Calculated properties

MACE-MPA-0 (machine-learned potential) predicts that Ga2AlAs3 in Cc, No. 9 has a lowest Γ-point phonon frequency excluding acoustic modes (imaginary reported as negative) of 69.62 cm-1. BLYP gives a chlorine dopant on a selenium site in BeZnSe2 in P-4m2, No. 115 (substituted fraction x = 1/16) (remark: doubtful: it includes the strain energy of another functional's geometry) a substitution energy of 1.88 eV. GGA-PBEsol gives Lu substituting for Sr in SrH4N2 in Fddd (1 in 4) (remark: doubtful: it relaxed to a cell whose proportions differ from the given one's by over 8%) a calculated width of the largest electronic gap close to EF of 2.145 eV and a calculated E_gap (HOMO-LUMO) of 0.000 eV. HSE predicts that a neutral Sb interstitial in In3Al3As4Sb2 in Cm (36-atom cell) has a calculated width of the largest electronic gap close to EF of 0.542 eV and a calculated E_gap (HOMO-LUMO) of 0.000 eV. GGA-PBEsol predicts that a (10-10) slab of AuRhO2 in P6_3/mmc, No. 194 (t_film = 13.3 Å) (remark: doubtful) has a workfunction of 4.95 eV. r²SCAN gives a gallium dopant on a silicon site in SrAgSi in P6_3/mmc, No. 194 (substituted fraction x = 1/8) a lattice parameter a of 4.376 Å, a c-axis lattice parameter of 9.175 Å, a mean distance between the dopant and its 3 nearest neighbours of 2.585 Å and a relative change in volume per atom of 0.386 %. GGA-PBEsol gives Nb substituting for W in Co2WSi3 in P-4m2 (1 in 4) a substitution energy of -0.65 eV. r²SCAN predicts that a silicon dopant on a gallium site in Co5Ni2Ga in Amm2, No. 38 (substituted fraction x = 1/4) has a DOS within ~0.4 eV of EF of 0.777 states/eV per atom, a spin polarization around the Fermi energy of -59.23 %, a net spin magnetic moment per cell of 38.45 μB and a highest spin moment of any atom of 1.979 μB. AM05 predicts that a (10-10) slab of V6Au in R-3, No. 148 (t_film = 16.1 Å) (remark: doubtful: it includes the strain energy of another functional's geometry) has a surface formation energy of 2.71 J m⁻². r²SCAN gives Ba2ThCu2S5 in C2/m, No. 12 a lattice parameter a of 13.66 Å, a b-axis lattice constant of 4.129 Å and a c-axis lattice parameter of 9.438 Å. As measured, it has a = 13.562, b = 4.116, c = 9.355 Å (100 K, X-ray diffraction, on the paper's own axes). r²SCAN gives a neutral Te-on-Sb antisite (site 1 of 2) in Ba8Sb5Te in I-4 (28-atom cell) an avg. 1NN radial relaxation around the defect (+ outward, − inward) of 0.041 Å and a maximum displacement of a host atom from its unrelaxed position of 0.059 Å. rMS-RPBEl gives Mn3Pt12Ga in P4/mmm, No. 123 a DOS within ~0.4 eV of EF of 0.671 states/eV per atom, a spin polarization around the Fermi energy of 22.24 % and a highest spin moment of any atom of 3.913 μB.